DFT results

Compound, Space group, experimental value, Method, Spin moment of Cu [μB]
CuSr₂O₂Br₂, I4/mmm, -, r2SCAN0, 0.73
paramelaconite (Cu₄O₃), -, "ordered moment 0.46 μB (single crystal, for Cu, single-crystal neutron diffraction)", DFT-PBEsol, 0.38